Relaxed structures from a DFT study of Pt on Ce's site in CeO2 (Fm-3m)

They can include metastable forms and reference structures, such as a clean host or a free molecule. Learned potentials proposed many of the starting structures, and made any amorphous part.

A periodic cell (Ce19O40Pt, charge +1, atomic moments summing to 0.9 μB), relaxed in r2SCAN:
60
Lattice="-2.7188 5.4377 8.1565 8.1565 5.4377 2.7188 -8.1565 5.4377 -2.7188" pbc="T T T"
O -4.118 4.054 -1.355
O -6.507 7.101 -1.088
Ce -2.692 2.693 0
Ce -5.415 5.488 0.002
Ce -2.715 8.126 -0.001
O -1.268 9.569 1.128
O 1.236 9.851 1.221
O 1.349 4.244 1.328
O 1.375 6.957 1.349
O -1.363 4.027 1.377
O -4.057 4.068 1.361
O 4.065 4.07 1.374
O -4.073 6.788 1.376
O -1.351 6.796 1.417
O -4.018 9.505 1.383
O -6.811 6.776 1.463
Ce 0.075 2.733 2.728
Ce -2.712 5.406 2.731
Ce 2.746 5.457 2.725
Ce -5.428 8.151 2.735
Ce 0.013 8.187 2.701
Ce -2.682 10.851 2.694
O 7.122 6.655 3.937
O -1.368 9.492 3.985
O 1.371 9.493 4.012
O -1.377 12.223 3.998
O -1.321 4.073 4.12
O 1.407 4.084 4.079
O -4.071 6.792 4.109
O 1.398 6.79 4.055
O 4.194 6.794 4.083
O -6.867 9.519 4.07
O -4.084 9.5 4.098
O -9.734 9.572 4.143
O -4.107 12.21 4.07
O -1.332 6.805 4.193
Ce 2.725 8.153 5.423
Ce -5.438 10.856 5.426
Ce 0.01 10.871 5.428
Ce -2.718 13.555 5.402
Ce -0.013 5.438 5.459
Ce -2.729 8.113 5.463
O -1.362 9.461 6.745
O 1.294 6.806 6.767
O -4.093 9.413 6.801
O 1.371 9.528 6.77
O 4.093 9.495 6.772
O -6.682 12.209 6.765
O -4.031 12.164 6.806
O -1.329 12.236 6.763
O 1.358 12.253 6.831
O -4.01 6.558 6.862
O -1.498 6.66 7.108
Ce 2.696 10.864 8.139
Ce -0.013 13.628 8.147
Ce 0.011 8.166 8.198
Ce -2.712 10.879 8.15
O 4.01 9.414 9.431
O 1.386 12.242 9.521
Pt 5.39 10.814 10.815

A periodic cell (Ce19O40Pt, charge +1, atomic moments summing to 0.9 μB), relaxed in r2SCAN:
60
Lattice="-2.7188 5.4377 8.1565 8.1565 5.4377 2.7188 -8.1565 5.4377 -2.7188" pbc="T T T"
O -6.912 6.535 -1.465
O -4.127 6.809 -1.361
Ce -2.729 2.733 -0.02
Ce -5.434 5.407 0.006
Ce -0.014 5.438 -0.001
Ce -2.711 8.184 0.005
O -1.124 9.619 1.249
O 1.325 6.694 1.344
O -6.808 6.802 1.312
O -4.078 6.809 1.348
O 1.36 3.967 1.351
O -4.094 4.089 1.38
O -1.367 4.052 1.406
O -1.383 6.822 1.385
O 4.009 6.794 1.374
O -4.005 9.518 1.367
O 1.503 9.336 1.514
Ce -0.003 2.684 2.699
Ce 2.72 5.42 2.729
Pt 8.143 5.439 2.718
Ce -2.735 5.452 2.729
Ce 0.023 8.139 2.736
Ce -5.452 8.154 2.703
Ce -2.706 10.886 2.699
O 6.902 6.697 3.832
O -4.082 6.801 4.023
O -1.394 9.52 4.019
O -1.388 12.25 3.987
O 1.368 4.073 4.058
O -1.351 6.794 4.138
O 1.381 6.785 4.078
O 4.127 6.806 4.102
O -6.872 9.507 4.054
O -4.126 9.529 4.078
O 1.337 9.513 4.134
O -4.113 12.241 4.098
O -1.357 4.064 4.17
O -9.648 9.618 4.325
Ce -2.768 8.176 5.42
Ce -5.465 10.894 5.428
Ce -0.011 10.863 5.428
Ce -0.039 5.428 5.458
Ce 2.707 8.16 5.453
Ce -2.742 13.629 5.458
O -4.247 6.976 6.644
O 1.26 6.796 6.788
O -6.754 9.52 6.782
O -1.361 9.492 6.772
O 1.333 9.504 6.809
O 4.063 9.511 6.844
O -4.07 9.619 6.812
O 1.349 12.224 6.776
O -4.106 12.347 6.805
O -1.378 12.262 6.751
O -1.622 6.695 6.907
Ce 2.689 10.907 8.15
Ce -0.034 8.129 8.151
Ce -0.016 13.582 8.176
O 1.381 9.505 9.517
O 4.166 9.778 9.62

A periodic cell (Ce19O40Pt, charge +2), relaxed in r2SCAN with forces of up to 0.36 eV/Å left:
60
Lattice="-2.7188 5.4377 8.1565 8.1565 5.4377 2.7188 -8.1565 5.4377 -2.7188" pbc="T T T"
O -4.142 4.14 -1.329
O -4.194 6.839 -1.324
O -7.107 6.655 -1.249
O -1.264 1.258 -0.099
Ce -2.886 2.92 -0.026
Ce -0.008 5.418 0.021
Ce -5.479 5.496 0.029
Ce -2.663 8.216 0.037
Pt 0.078 10.778 0.24
O 1.352 9.486 1.139
O -1.376 3.998 1.371
O 1.418 4.037 1.4
O -4.128 4.16 1.41
O -6.769 6.843 1.407
O -4.045 6.845 1.377
O 1.349 6.761 1.372
O 4.039 6.812 1.387
O -1.346 6.857 1.413
O -4.022 9.55 1.385
O -1.216 9.774 1.46
Ce 2.767 5.469 2.732
Ce 0.048 8.148 2.734
Ce 0.059 2.832 2.821
Ce -2.719 5.48 2.761
Ce -5.402 8.164 2.754
Ce -2.773 10.851 2.815
O -9.221 9.187 3.808
O -1.354 12.277 3.907
O -1.375 4.159 4.021
O 1.348 9.539 4.018
O 1.387 4.107 4.111
O -4.063 6.795 4.112
O 1.461 6.827 4.08
O 4.247 6.87 4.129
O -6.677 9.536 4.129
O -4.02 9.512 4.109
O -1.357 9.529 4.126
O -4.111 12.218 4.111
O -1.304 6.854 4.174
Ce -2.675 8.185 5.431
Ce 0.006 10.857 5.429
Ce 0.004 5.402 5.496
Ce 2.722 8.161 5.47
Ce -5.455 10.925 5.46
Ce -2.685 13.612 5.466
O -4.202 6.922 6.64
O 1.301 6.828 6.814
O -1.363 9.358 6.829
O 1.33 9.508 6.781
O -4.103 9.613 6.819
O -1.413 12.057 6.76
O 1.367 12.196 6.801
O -4.14 12.334 6.835
O 4.049 9.504 6.888
O -1.47 6.437 7.05
Ce 2.669 10.835 8.13
Ce 0.01 13.542 8.102
Ce -0.042 8.097 8.18
O 1.472 9.513 9.512
O 4.424 9.635 9.753

A periodic cell (Ce19O40Pt, charge +3, atomic moments summing to 0.9 μB), relaxed in r2SCAN with forces of up to 0.44 eV/Å left:
60
Lattice="-2.7188 5.4377 8.1565 8.1565 5.4377 2.7188 -8.1565 5.4377 -2.7188" pbc="T T T"
O -4.182 4.145 -1.32
O -4.199 6.85 -1.312
O -7.131 6.649 -1.238
O -1.232 1.226 -0.066
Ce -2.904 2.938 -0.029
Ce -0.009 5.418 0.019
Ce -2.672 8.206 0.043
Ce -5.474 5.519 0.051
Pt 0.088 10.767 0.253
O 1.328 9.51 1.044
O -1.377 3.988 1.36
O 1.427 4.047 1.397
O -4.132 4.17 1.416
O -4.045 6.846 1.387
O 1.353 6.786 1.368
O 4.06 6.814 1.363
O -6.766 6.853 1.405
O -1.35 6.851 1.424
O -4.018 9.555 1.376
O -1.208 9.79 1.476
Ce 2.772 5.476 2.724
Ce -5.399 8.175 2.75
Ce 0.056 2.843 2.823
Ce -2.722 5.476 2.772
Ce 0.036 8.131 2.752
Ce -2.781 10.863 2.815
O -9.205 9.161 3.786
O -1.356 12.28 3.906
O -1.377 4.163 4.016
O 1.343 9.537 3.989
O 1.39 4.115 4.11
O -4.066 6.804 4.138
O 1.457 6.826 4.08
O 4.247 6.879 4.113
O -6.671 9.53 4.132
O -4.023 9.522 4.106
O -1.365 9.528 4.123
O -4.119 12.223 4.108
O -1.306 6.854 4.187
Ce -2.684 8.203 5.413
Ce 0.003 10.85 5.41
Ce 0.011 5.396 5.497
Ce 2.717 8.162 5.469
Ce -5.465 10.931 5.463
Ce -2.677 13.598 5.458
O -4.178 6.903 6.715
O 1.294 6.832 6.82
O -1.377 9.335 6.83
O 1.323 9.508 6.768
O -4.124 9.608 6.812
O -1.409 12.034 6.752
O 1.371 12.187 6.783
O -4.142 12.341 6.838
O 4.046 9.504 6.901
O -1.473 6.385 7.087
Ce 2.66 10.834 8.103
Ce 0.03 13.515 8.072
Ce -0.03 8.114 8.182
O 1.495 9.52 9.504
O 4.477 9.643 9.793

A periodic cell (Ce38O78Pt), relaxed in r2SCAN with forces of up to 0.10 eV/Å left:
117
Lattice="-8.1565 5.4377 8.1565 -8.1565 -8.1565 5.4377 8.1565 5.4377 8.1565" pbc="T T T"
O -1.672 -1.675 1.675
Ce -2.732 -0.059 2.737
O -1.369 1.368 4.026
O 1.361 1.36 3.955
O -4.084 -4.081 4.073
O -4.086 -1.371 4.094
O -4.098 1.357 4.097
O -1.339 -1.349 4.211
Ce -5.422 -5.419 5.38
Ce -5.439 0.02 5.438
Ce -0.004 -0.006 5.429
Ce -2.724 2.713 5.429
Ce 2.735 2.728 5.422
Ce -2.721 -2.719 5.469
O -6.888 -6.883 6.481
O 1.351 1.362 6.742
O -6.786 -4.103 6.812
O -4.061 -4.066 6.806
O -4.08 -1.355 6.81
O -6.798 -1.334 6.797
O -4.101 1.364 6.811
O -1.37 1.357 6.77
O -6.805 1.467 6.802
O -4.121 4.059 6.783
O -1.37 4.076 6.79
O 1.376 4.073 6.795
O 4.123 4.068 6.775
O -1.356 -1.359 6.871
O -6.885 4.393 6.884
Ce -8.155 -5.48 8.114
Ce -0.01 2.723 8.144
Ce -5.428 -2.721 8.167
Ce -8.157 -0.006 8.164
Ce -2.727 0.006 8.169
Ce -5.481 2.76 8.153
Pt -8.155 5.437 8.155
Ce 2.721 5.434 8.158
O -7.111 4.164 9.419
O -9.496 -4.104 9.496
O -6.786 -4.087 9.513
O -4.062 -4.075 9.517
O -9.508 -1.415 9.511
O -4.08 -1.363 9.537
O -6.796 -1.346 9.514
O -9.482 1.233 9.502
O -6.771 1.399 9.528
O -4.075 1.371 9.517
O -1.354 1.38 9.493
O 1.376 1.37 9.482
O -4.203 4.078 9.506
O -1.427 4.083 9.512
O 1.286 4.087 9.512
O 3.953 4.104 9.494
O -1.38 -1.349 9.586
Ce -5.483 5.434 10.824
Ce -8.145 -2.733 10.864
Ce -2.672 -2.716 10.925
Ce -10.857 -0.02 10.876
Ce -5.422 0.013 10.87
Ce 0.053 0.017 10.856
Ce -8.207 2.7 10.893
Ce -2.733 2.705 10.879
Ce 2.703 2.737 10.873
Ce -0.01 5.45 10.885
O -9.441 -1.369 12.237
O -6.727 -1.365 12.237
O -3.952 -1.36 12.242
O -4.079 1.346 12.232
O -1.383 1.319 12.221
O 1.328 1.484 12.247
O -6.775 4.067 12.162
O -4.075 4.08 12.212
O -1.358 4.063 12.235
O 1.354 4.133 12.238
O -4.093 6.793 12.232
O -1.368 6.805 12.236
O -12.107 -1.386 12.255
O -1.043 -1.447 12.329
O -9.531 1.348 12.267
O -6.801 1.338 12.256
O 1.341 6.822 12.253
Ce -10.876 -2.717 13.591
Ce -8.144 -0.006 13.605
Ce -2.673 -0.043 13.596
Ce -5.427 2.711 13.579
Ce 0.003 2.723 13.585
Ce -2.727 5.439 13.582
Ce 0 8.197 13.634
O -1.27 -1.675 14.864
O -1.349 1.25 14.947
O -4.053 1.354 14.938
O -6.798 4.076 14.878
O -4.074 4.072 14.939
O -4.094 6.784 14.943
O -1.369 6.821 14.937
O -9.531 -1.355 14.953
O -6.784 -1.359 14.959
O -12.278 -1.35 14.974
O -4.033 -1.341 14.966
O -9.505 1.356 15.006
O -6.784 1.36 14.978
O -1.356 4.051 14.952
O -1.266 9.601 15.268
Ce -10.89 -0.01 16.327
Ce -5.43 0.005 16.32
Ce -8.15 2.723 16.32
Ce -2.715 2.698 16.311
Ce -5.434 5.436 16.28
Ce -2.733 8.136 16.368
O -6.815 4.067 17.538
O -6.785 1.35 17.723
O -4.056 1.361 17.652
O -4.069 4.089 17.655
O -4.071 6.799 17.676
O -9.515 1.358 17.794
Ce -5.422 2.777 19.012
O -6.483 4.393 20.074

A periodic cell (Ce38O78Pt, charge +2), relaxed in r2SCAN:
117
Lattice="-8.1565 5.4377 8.1565 -8.1565 -8.1565 5.4377 8.1565 5.4377 8.1565" pbc="T T T"
O -1.207 -1.072 1.445
Ce -2.8 -0.053 2.798
O -1.364 1.377 3.867
O -4.11 -4.097 4.078
O -4.106 -1.385 4.074
O -1.401 -1.375 4.113
O -4.092 1.326 4.087
O 1.384 1.392 4.105
Ce -5.481 -5.508 5.423
Ce -5.463 -0.037 5.441
Ce -0.008 0.01 5.42
Ce -2.714 2.729 5.411
Ce 2.742 2.706 5.449
Ce -2.733 -2.754 5.453
O -6.491 3.766 6.507
O -1.348 1.367 6.694
O -6.803 -4.157 6.791
O -4.095 -4.114 6.785
O -6.819 -1.446 6.78
O -4.087 -1.379 6.79
O -1.358 -1.355 6.804
O -6.811 1.218 6.813
O -4.061 1.341 6.765
O 1.365 1.366 6.793
O -3.942 4.088 6.792
O -1.286 4.085 6.792
O 1.444 4.101 6.798
O 4.208 4.092 6.785
O -7.084 -6.958 6.882
Ce -5.434 -2.73 8.132
Ce -8.159 -0.012 8.147
Ce -2.713 -0.006 8.133
Ce -5.392 2.671 8.094
Ce 0.03 2.745 8.124
Ce -8.103 -5.357 8.234
Pt -8.067 5.344 8.372
O -6.781 4.062 9.269
O -6.798 -4.061 9.519
O -4.093 -4.09 9.502
O -9.506 -4.033 9.531
O -6.801 -1.353 9.496
O -4.08 -1.387 9.499
O -1.367 -1.351 9.516
O -9.522 -1.304 9.508
O -4.048 1.331 9.489
O -6.797 1.36 9.527
O -1.323 1.366 9.461
O 1.378 1.385 9.499
O -9.515 1.475 9.514
O -4.07 4.07 9.522
O -1.341 4.085 9.499
O 1.394 4.099 9.506
O 4.132 4.075 9.518
Ce -2.761 -2.741 10.81
Ce -5.474 0.007 10.835
Ce 0.023 0.044 10.797
Ce -2.715 2.757 10.831
Ce -8.152 -2.686 10.888
Ce -10.902 0.012 10.876
Ce -8.155 2.721 10.867
Ce 2.723 2.697 10.862
Ce -5.438 5.423 10.862
Ce 0.003 5.435 10.873
O -1.474 -1.241 12.046
O -9.553 -1.355 12.225
O -12.301 -1.347 12.221
O -6.829 -1.343 12.232
O -4.144 -1.324 12.228
O 1.345 1.236 12.209
O -9.533 1.357 12.235
O -6.831 1.386 12.218
O -4.142 1.422 12.192
O -1.394 1.417 12.21
O 1.338 4.012 12.226
O -6.824 4.104 12.156
O -4.101 4.104 12.225
O -1.367 4.095 12.224
O -4.072 6.793 12.225
O -1.352 6.792 12.216
O 1.37 6.777 12.229
O -1.256 -1.465 13.452
Ce -2.898 0.18 13.528
Ce -10.866 -2.722 13.578
Ce -5.411 -2.699 13.588
Ce -8.168 0.014 13.587
Ce -0.025 2.688 13.577
Ce -5.49 2.769 13.583
Ce -2.718 5.45 13.58
Ce 0.052 8.153 13.602
O -12.336 -1.376 14.946
O -9.532 -1.36 14.944
O -6.746 -1.349 14.943
O -6.825 1.376 14.91
O -4.14 1.426 14.926
O -1.368 4.032 14.941
O -6.812 4.101 14.933
O -4.086 4.112 14.947
O -1.372 6.833 14.946
O -3.936 -1.311 14.968
O -1.41 1.22 14.97
O -9.531 1.357 14.986
O -4.063 6.83 14.959
O -1.012 9.621 15.178
Ce -10.879 -0.017 16.316
Ce -5.45 0.003 16.308
Ce -8.164 2.72 16.309
Ce -2.733 2.741 16.32
Ce -5.41 5.452 16.305
Ce -2.651 8.197 16.305
O -6.824 1.379 17.561
O -4.079 1.332 17.651
O -9.554 1.351 17.747
O -6.79 4.115 17.729
O -4.067 4.068 17.655
O -4.061 6.805 17.664
Ce -5.45 2.664 19.042
O -6.911 3.725 20.613

A periodic cell (Ce38O78Pt, charge +4, atomic moments summing to 1.8 μB), relaxed in r2SCAN:
117
Lattice="-8.1565 5.4377 8.1565 -8.1565 -8.1565 5.4377 8.1565 5.4377 8.1565" pbc="T T T"
O -1.183 -1.036 1.464
Ce -2.812 -0.042 2.816
O -1.356 1.384 3.872
O -4.109 -4.1 4.089
O -4.107 -1.39 4.073
O -1.4 -1.374 4.118
O -4.087 1.323 4.075
O 1.403 1.408 4.101
Ce -5.437 -5.46 5.445
Ce -5.461 -0.056 5.433
Ce 0 0.018 5.421
Ce -2.692 2.731 5.4
Ce -2.726 -2.748 5.463
Ce 2.748 2.719 5.454
O -6.446 3.73 6.481
O -4.043 1.33 6.749
O -1.337 1.37 6.686
O -6.794 -4.161 6.791
O -4.088 -4.111 6.783
O -6.822 -1.455 6.775
O -4.083 -1.382 6.786
O -1.349 -1.354 6.815
O -6.794 1.202 6.806
O 1.375 1.37 6.785
O -3.917 4.078 6.781
O -1.267 4.093 6.784
O 1.469 4.111 6.796
O 4.256 4.104 6.788
O -7.118 -6.976 6.901
Ce -5.443 -2.719 8.129
Ce -2.706 -0.004 8.118
Ce -5.346 2.632 8.057
Ce 0.038 2.758 8.109
Ce -8.155 0 8.15
Ce -8.107 -5.331 8.251
Pt -8.027 5.309 8.403
O -6.797 4.085 9.195
O -1.322 1.377 9.445
O -4.089 -4.075 9.498
O -9.5 -4.02 9.523
O -6.796 -4.042 9.524
O -4.087 -1.379 9.489
O -9.522 -1.291 9.509
O -6.801 -1.324 9.494
O -1.379 -1.334 9.546
O -4.042 1.332 9.472
O -6.796 1.403 9.526
O 1.372 1.388 9.491
O -9.527 1.48 9.532
O -4.102 4.075 9.52
O -1.353 4.089 9.493
O 1.397 4.102 9.501
O 4.137 4.067 9.521
Ce -2.797 -2.712 10.772
Ce -5.479 0.024 10.831
Ce 0.003 0.087 10.754
Ce -2.722 2.767 10.826
Ce -8.147 -2.668 10.889
Ce -10.905 0.002 10.882
Ce -8.172 2.695 10.911
Ce 2.719 2.696 10.861
Ce -5.402 5.449 10.903
Ce 0.004 5.425 10.864
O -6.818 4.112 12.136
O -12.348 -1.357 12.229
O -9.57 -1.351 12.229
O -6.822 -1.333 12.233
O -4.122 -1.304 12.207
O -1.422 -1.285 12.151
O 1.34 1.195 12.209
O -9.531 1.36 12.245
O -6.841 1.391 12.221
O -4.15 1.44 12.188
O -1.404 1.4 12.184
O 1.337 3.988 12.221
O -4.093 4.127 12.229
O -1.367 4.087 12.224
O -4.057 6.803 12.238
O -1.333 6.791 12.22
O 1.38 6.762 12.219
O -1.217 -1.499 13.521
Ce -2.904 0.199 13.522
Ce -10.867 -2.721 13.58
Ce -5.404 -2.693 13.585
Ce -8.165 0.01 13.6
Ce -0.028 2.688 13.573
Ce -5.49 2.777 13.586
Ce -2.702 5.456 13.588
Ce 0.094 8.123 13.567
O -9.53 -1.36 14.948
O -6.74 -1.351 14.938
O -6.821 1.379 14.908
O -4.135 1.431 14.915
O -6.809 4.103 14.94
O -4.082 4.119 14.946
O -1.363 4.055 14.94
O -12.331 -1.361 14.963
O -3.924 -1.31 14.951
O -1.403 1.23 14.952
O -9.525 1.361 15.008
O -4.056 6.836 14.978
O -1.36 6.882 14.957
O -0.866 9.664 15.241
Ce -10.861 -0.011 16.325
Ce -5.439 -0.003 16.289
Ce -8.157 2.719 16.315
Ce -2.726 2.753 16.312
Ce -5.415 5.446 16.304
Ce -2.693 8.162 16.327
O -6.81 1.366 17.548
O -4.068 1.328 17.637
O -4.067 4.058 17.656
O -4.065 6.799 17.668
O -9.545 1.361 17.786
O -6.799 4.111 17.758
Ce -5.416 2.628 19.003
O -6.95 3.584 20.676

A periodic cell (Ce38O78Pt, charge -2), relaxed in r2SCAN:
117
Lattice="-8.1565 5.4377 8.1565 -8.1565 -8.1565 5.4377 8.1565 5.4377 8.1565" pbc="T T T"
O -1.351 -1.403 1.401
Ce -2.735 0.003 2.762
O -4.068 -4.076 4.069
O -4.079 -1.359 4.091
O -1.369 -1.36 4.088
O 1.351 1.348 4.137
O -4.074 1.356 4.084
O -1.365 1.356 4.092
Ce -5.454 -5.477 5.439
Ce -2.712 -2.73 5.434
Ce 0 0 5.443
Ce -2.709 2.728 5.444
Ce 2.722 2.708 5.439
Ce -5.436 0.007 5.455
O -6.648 3.948 6.66
O -4.073 -4.08 6.8
O -6.809 -4.033 6.791
O -6.791 -1.359 6.798
O -4.073 -1.36 6.797
O -1.362 -1.359 6.797
O -6.809 1.314 6.802
O -4.073 1.362 6.794
O -1.354 1.362 6.808
O 1.365 1.358 6.826
O -4.008 4.09 6.804
O -1.317 4.072 6.797
O 1.378 4.076 6.8
O 4.072 4.062 6.789
O -6.648 -6.667 6.935
Ce -8.102 -5.454 8.144
Ce -5.436 -2.726 8.139
Ce -8.156 -0.006 8.156
Ce -2.712 0.012 8.16
Ce 0.018 2.717 8.167
Ce -5.453 2.759 8.155
Ce -2.688 5.438 8.157
Ce 2.749 5.438 8.157
Pt 6.899 5.438 8.156
O -9.502 -4.076 9.521
O -6.775 -4.093 9.515
O -4.074 -4.075 9.51
O -9.511 -1.37 9.519
O -6.791 -1.388 9.513
O -4.08 -1.359 9.505
O -1.37 -1.359 9.506
O -9.521 1.346 9.511
O -6.806 1.301 9.505
O -4.068 1.357 9.525
O -1.346 1.365 9.514
O 1.381 1.358 9.531
O -4.009 4.087 9.504
O -1.316 4.078 9.522
O 1.378 4.081 9.518
O 4.073 4.069 9.532
O -6.649 3.941 9.644
Ce -2.735 -2.721 10.832
Ce -5.455 5.436 10.835
Ce -8.138 -2.729 10.873
Ce -10.865 -0.006 10.885
Ce -5.434 -0.001 10.865
Ce 0.054 -0.012 10.893
Ce -8.103 2.731 10.858
Ce -2.708 2.726 10.866
Ce 2.723 2.72 10.886
Ce 0.018 5.448 10.877
O -12.165 -1.367 12.247
O -9.473 -1.359 12.228
O -6.778 -1.362 12.233
O -4.084 -1.351 12.219
O -1.351 -1.315 12.193
O -9.503 1.354 12.237
O -6.775 1.361 12.219
O -4.074 1.366 12.238
O -1.363 1.373 12.239
O 1.351 1.418 12.246
O -4.073 4.075 12.232
O -1.355 4.09 12.232
O 1.366 4.107 12.237
O -4.069 6.807 12.237
O -1.345 6.795 12.229
O 1.381 6.812 12.237
O -6.81 4.083 12.28
Ce -8.138 0.002 13.584
Ce -2.735 0.044 13.592
Ce -5.436 2.737 13.586
Ce 0 2.725 13.595
Ce -2.712 5.441 13.582
Ce 0.054 8.174 13.606
O -12.165 -1.371 14.946
O -9.511 1.356 14.942
O -6.792 1.362 14.925
O -1.35 9.474 14.91
O -9.473 -1.353 14.955
O -6.778 -1.357 14.951
O -4.083 -1.343 14.963
O -1.35 -1.316 14.996
O -4.079 1.372 14.953
O -1.37 1.37 14.955
O -6.79 4.078 14.953
O -4.074 4.079 14.953
O -1.361 4.079 14.953
O -4.079 6.785 14.953
O -1.37 6.788 14.953
Ce -10.865 -0.009 16.307
Ce -5.434 0.011 16.312
Ce -8.157 2.72 16.307
Ce -2.712 2.716 16.324
Ce -5.436 5.42 16.32
Ce -2.735 8.113 16.315
O -6.805 1.371 17.613
O -6.81 4.073 17.627
O -4.069 1.35 17.67
O -9.521 1.364 17.66
O -4.072 4.082 17.674
O -4.075 6.791 17.67
Ce -5.453 2.72 19.071
O -6.648 4.215 20.261

A periodic cell (Ce38O78Pt, charge -1, atomic moments summing to 0.9 μB), relaxed in r2SCAN:
117
Lattice="-8.1565 5.4377 8.1565 -8.1565 -8.1565 5.4377 8.1565 5.4377 8.1565" pbc="T T T"
O -1.323 -1.369 1.371
Ce -2.762 0.003 2.788
O -4.069 -4.072 4.067
O -4.084 -1.355 4.092
O -1.38 -1.358 4.068
O -4.078 1.352 4.085
O -1.374 1.359 4.066
O 1.347 1.353 4.139
Ce -5.452 -5.478 5.439
Ce -2.714 -2.734 5.439
Ce -0.004 0.001 5.441
Ce -2.71 2.734 5.444
Ce 2.718 2.706 5.439
Ce -5.443 0.004 5.461
O -6.647 3.944 6.657
O -4.075 -4.081 6.799
O -6.815 -4.031 6.792
O -6.798 -1.359 6.798
O -4.077 -1.36 6.797
O -1.364 -1.359 6.798
O -6.816 1.312 6.802
O -4.076 1.362 6.796
O -1.357 1.363 6.795
O 1.361 1.356 6.824
O -4.006 4.092 6.802
O -1.314 4.073 6.795
O 1.387 4.079 6.8
O 4.089 4.06 6.789
O -6.648 -6.663 6.939
Ce -5.442 -2.723 8.133
Ce -8.09 -5.443 8.153
Ce -8.161 -0.003 8.158
Ce -2.715 0.015 8.156
Ce 0.018 2.718 8.162
Ce -5.452 2.759 8.155
Ce -2.687 5.438 8.157
Ce 2.747 5.438 8.157
Pt 6.961 5.438 8.157
O -9.499 -4.067 9.521
O -6.776 -4.093 9.514
O -4.078 -4.071 9.51
O -9.515 -1.357 9.52
O -6.795 -1.385 9.513
O -4.085 -1.364 9.503
O -1.38 -1.361 9.525
O -6.81 1.299 9.509
O -9.53 1.372 9.515
O -4.07 1.353 9.527
O -1.344 1.364 9.506
O 1.381 1.357 9.531
O -4.008 4.084 9.503
O -1.314 4.076 9.521
O 1.387 4.081 9.516
O 4.09 4.069 9.534
O -6.648 3.938 9.649
Ce -2.763 -2.722 10.807
Ce -5.453 5.436 10.836
Ce -8.139 -2.724 10.875
Ce -10.866 -0.006 10.891
Ce -5.439 -0.001 10.863
Ce 0.066 -0.004 10.882
Ce -8.091 2.722 10.868
Ce -2.71 2.725 10.86
Ce 2.718 2.72 10.889
Ce 0.018 5.443 10.876
O -12.164 -1.365 12.249
O -9.47 -1.357 12.229
O -6.77 -1.362 12.235
O -4.067 -1.35 12.217
O -1.323 -1.349 12.224
O -1.373 1.347 12.235
O -9.5 1.354 12.246
O -6.775 1.361 12.22
O -4.078 1.366 12.243
O 1.347 1.42 12.242
O -4.075 4.076 12.231
O -1.358 4.077 12.232
O 1.362 4.104 12.238
O -4.07 6.808 12.242
O -1.343 6.786 12.229
O 1.38 6.812 12.238
O -6.817 4.083 12.283
Ce -8.139 0 13.589
Ce -2.763 0.069 13.591
Ce -5.443 2.743 13.59
Ce -0.004 2.722 13.593
Ce -2.714 5.437 13.579
Ce 0.067 8.163 13.598
O -12.164 -1.373 14.948
O -6.796 1.363 14.929
O -4.084 1.373 14.948
O -1.322 9.505 14.944
O -9.471 -1.354 14.957
O -6.769 -1.36 14.95
O -4.066 -1.341 14.963
O -1.321 -1.347 14.962
O -9.514 1.356 14.956
O -1.38 1.35 14.953
O -6.798 4.078 14.954
O -4.078 4.078 14.953
O -1.364 4.079 14.953
O -4.084 6.783 14.958
O -1.38 6.807 14.955
Ce -10.866 -0.015 16.307
Ce -5.439 0.013 16.312
Ce -8.161 2.718 16.31
Ce -2.715 2.72 16.328
Ce -5.443 5.414 16.317
Ce -2.763 8.088 16.316
O -6.809 1.367 17.612
O -6.817 4.073 17.625
O -4.07 1.348 17.666
O -9.53 1.361 17.686
O -4.075 4.08 17.675
O -4.078 6.791 17.666
Ce -5.451 2.72 19.072
O -6.647 4.219 20.257
